DFT results

crystal, symmetry, theory, volume per atom [Å³ per atom], experiment
hashemite (barium chromate), -, r2SCAN, 15.5, volume = 15.38 Å³/atom (diffraction)
orthorhombic CsCu2I3, #63, rVV10, 34.9, volume = 34.94 Å³/atom (diffraction)
triclinic Cs2In2(Te4O10)(TeO3)2, #2, HSE06, 18.9, "volume = 17.95 Å³/atom (298 K, diffraction)"
hexagonal YMO, #185, revTPSS, 12.4, volume = 12.49 Å³/atom (diffraction)
BeTe, F-43m, PBE, 22.8, -
WTe2, Pmn21, r2SCAN+rVV10, 26.3, -
triclinic potassium dimolybdate (K2Mo2O7), #2, PBE+D3, 16.2, volume = 15.79 Å³/atom (diffraction)
Zr2SnC MAX phase, P63/mmc, BEEF-vdW, 18.2, -
orthorhombic BaSm2ZnO5, #62, HSEsol, 14.2, volume = 14.64 Å³/atom (diffraction)
monoclinic WO2, P21/c, optB88-vdW, 11.3, volume = 11.09 Å³/atom (diffraction)
orthorhombic lithium cesium sulfate (CsLiSO4), #62, RPBE, 18.5, volume = 16.25 Å³/atom (diffraction)
scheelite-type calcium molybdate, #88, BEEF-vdW, 13.7, volume = 12.98 Å³/atom (diffraction)